Calculated properties

* hexagonal gallium nitride: PBEsol shear modulus (Hill average) 108.1 GPa, Young's modulus (Hill average) 272.4 GPa, elastic constant C11 346.2 GPa, elastic constant C12 128.0 GPa, elastic constant C13 92.28 GPa; vs observed: shear modulus = 118 GPa, Young's modulus = 295 GPa (nanoindentation), C11 = 374 GPa (wurtzite), C12 = 145 GPa (wurtzite, single crystal, bulk), C13 = 92 GPa (wurtzite, single crystal, 303 K, resonant ultrasound spectroscopy with laser-Doppler interferometry)
* Tl-Al compound Tl3Al (P-6m2, hexagonal), 0.5 GPa: PBE volume 28 Å³ per atom
* Ni4Si3Ge (Pm), -2.25% biaxial strain in the (010) plane: r2SCAN density of states within about 0.2 eV of the Fermi level 0.243 states/eV per atom, energy relative to the unstrained cell 6.325 meV/atom, mean in-plane stress, positive in tension -3.809 GPa
* SiSn (R-3m, rhombohedral): PBE computed smallest direct gap 0.385 eV
* 3C-silicon carbide, 7.5 GPa: PBE volume 10 Å³ per atom; vs observed: SiC (F-43m) at ambient pressure: volume = 10.35 Å³/atom (diffraction)
* tungsten disulfide, 2D form, in-plane ε_xx = ε_yy = -1.5%: LDA electron affinity 3.9 eV
* MgCdCu4Si2Se8 (Pm, monoclinic), (001) biaxial strain, ε = +2%: PBEsol longest distance from Cd to its first shell of neighbours 2.696 Å, strain normal to the (001) plane -1.903 %
* WNb2VO8 (Pm), -3% uniaxial strain along [100]: PBEsol (remark: doubtful) magnetic moment 0.1 μB per atom
* Sn3N4 (I-43d), at 15 GPa: r2SCAN volume 12 Å³ per atom
* WZ indium arsenide: GFN1-xTB (tight binding) lowest optical phonon at the zone centre (negative if imaginary) 15.29 cm⁻¹
* Mn-Cu compound MnCu3 (Cmmm, orthorhombic): TPSS (remark: not the ground state) magnetic moment 0.9 μB per atom
* indium sodium oxide In3Na5O4 (Pmm2, orthorhombic), [010] axis strained uniaxially by -1%: revPBE computed band gap 0.0 eV
* strontium lead ruthenium oxide SrPbRu2O6 (I-42m, tetragonal), (110) biaxial strain, ε = +1%: PBE density of states within about 0.2 eV of the Fermi level 0.492 states/eV per atom, spin polarisation near the Fermi level -27.98 %, largest spin moment on one atom 1.162 μB
* C1b MnPtSb: LDA volume 19 Å³ per atom; vs observed: volume = 19.86 Å³/atom (diffraction)
* Nb2SnO6 (P-3m1), at 2 GPa: GLLB-SC computed band gap 1.7 eV; vs observed: Nb2SnO6 (C2/c) at ambient pressure: optical gap = 2.3 eV (powder, diffuse reflectance)
* Ga2AlSbAs2 (P3m1, trigonal): PET-OMat-S+D3(BJ) (machine-learned potential) (remark: without LO-TO splitting) highest zone-center phonon 366 cm⁻¹
* Pb2SeTe (P3m1, trigonal): vdW-DF-C09 lowest optical phonon at the zone centre (negative if imaginary) 19.27 cm⁻¹
* tin zirconium selenide Sn4ZrSe10 (P-3m1, trigonal): LDA (remark: doubtful: it includes the strain energy of another functional's geometry) formation energy -0.5 eV per atom
* Pt4GeSi (P-6m2): r2SCAN (remark: doubtful: it includes the strain energy of another functional's geometry) formation energy -0.3 eV per atom
* Fe-Pt-Ni compound FePtNi2 (Pmm2, orthorhombic): SevenNet-0 (machine-learned potential) bulk modulus 149 GPa
* As2Sn2O7 (Fd-3m, cubic): PBEsol computed smallest direct gap 2.357 eV
* nickel phosphorus trisulfide (C2/m, monoclinic), (001) biaxial strain, ε = +3%: PBE0 computed band gap 3.4 eV; vs observed: unstrained NiPS3 (monoclinic layered, C2/m): band gap = 1.8 eV (single crystal, spectroscopic ellipsometry)
* ScSi2TaO8 (I-4m2), +1% uniaxial strain along [001]: MACE-MPA-0+D3(BJ) (machine-learned potential) volume 11 Å³ per atom
* Bh-ordered CoPt: EAM (force field) elastic constant C44 58.24 GPa